Calculations on Ga$_2$AlP$_3$ (#44) (shear strain of +2.25% between the [001] and [100] directions) with DFT (PBEsol) (remark: doubtful: it includes the strain energy of another functional's geometry) yield an energy relative to the unstrained cell of 2.001 meV/atom.

Calculations on indium (In) (#139) with DFT (r2SCAN) yield a density of states within about 0.4 eV of the Fermi level of 0.455 states/eV per atom and a highest zone-centre vibration of the computed cell of 90.47 cm⁻¹.

Calculations on sodium hydroxide (NaOH) (#57) (-0.75% biaxial strain parallel to (010)) with MACE-MPA-0+D3(BJ) (machine-learned potential) (remark: doubtful: it relaxed to a cell whose proportions differ from the given one's by over 8%) yield an energy relative to the unstrained cell of 0.219 meV/atom and a mean in-plane stress, positive in tension of -0.467 GPa.

Calculations on TaNbN$_2$ (#187) (+3.6% uniaxial deformation along [1$\bar{1}$00]) with DFT (r2SCAN) yield a density of states within about 0.2 eV of the Fermi level of 0.043 states/eV per atom.

With DFT-LDA, we obtain for SiGe (#166) a volume of 17.0 Å³/atom.

With DFT (PBEsol), we obtain for SrZrCo4Ge4 (C2/m) a formation energy of -0.47 eV/atom.

As measured, CaGa2 (P63/mmc) has a formation enthalpy of -116 kJ/mol (give or take 0.05, at 298 K, by liquid-gallium solution calorimetry). Calculations on CaGa$_2$ (#191) (initially P6/mmm) with DFT (PBEsol) yield a formation energy of -0.51 eV/atom.

Calculations on AgCuIn$_2$ (#99) with DFT-LDA yield a volume of 18.6 Å³/atom.